{"compound": "ScGaO3", "space_group": "Pnma, #62", "system": "ε = +1.5% along [001], all other strain components zero", "method": "LDA (VWN)", "calculated direct band gap [eV]": 3.815}
{"compound": "MgZnO2", "space_group": "Pmn21", "experiment": "MgZnO2 (alloy, P63mc): band gap = 4.5 eV (film)", "method": "AM05", "calculated direct band gap [eV]": 1.967}